According to r2SCAN+U, Mn<sub>9</sub>Li<sub>6</sub>O<sub>20</sub> (P-1) has a largest atomic moment of 3.33 μB, a magnetisation of 0.51 T and a lead of parallel spins over the best other order of -1 meV per magnetic atom.
According to r2SCAN meta-GGA, Zr<sub>8</sub>Hf<sub>7</sub>MnO<sub>32</sub> (Fmm2) (remark: the magnetic order is undecided) has a largest atomic moment of 2.54 μB, a magnetisation of 0.06 T and a lead of parallel spins over the best other order of 0.0 meV per magnetic atom.
At the HSE06 hybrid DFT level, La8Sc7CrO24 (P-1) (remark: the magnetic order is undecided) shows a largest atomic moment of 2.47 μB, a magnetisation of 0.07 T and a lead of parallel spins over the best other order of -1 meV per magnetic atom.
At the HSE06 hybrid DFT level, CrVO4-type vanadium(III) phosphate shows a largest atomic moment of 1.52 μB, a magnetisation of 0.00 T and a lead of parallel spins over the best other order of -21 meV per magnetic atom. In the lab, VPO4 (Cmcm) shows an ordered moment of 0.8 μB (for V, at 2 K, by neutron diffraction, on a powder).
At the r2SCAN+rVV10 level, GdSiI (P-3m1) shows a largest atomic moment of 7.07 μB, a magnetisation of 0.00 T, a size of the spin polarisation at Fermi level of 0.00 % and a lead of parallel spins over the best other order of -18 meV per magnetic atom.
At the r2SCAN meta-GGA level, CuCo<sub>3</sub>LuB (P6/mmm) (remark: the magnetic order is undecided) shows a largest atomic moment of 1.00 μB, a magnetisation of 0.39 T, a size of the spin polarisation at Fermi level of 50 % and a lead of parallel spins over the best other order of 4 meV per magnetic atom.
According to r2SCAN meta-GGA, CoRu3In (Cm) has a largest atomic moment of 1.66 μB, a magnetisation of 0.00 T, a size of the spin polarisation at Fermi level of 0.00 % and a lead of parallel spins over the best other order of -19 meV per magnetic atom.
At the r2SCAN meta-GGA level, GeVTe<sub>6</sub> (C2/m) shows a largest atomic moment of 1.45 μB, a magnetisation of 0.00 T and a lead of parallel spins over the best other order of -4 meV per magnetic atom.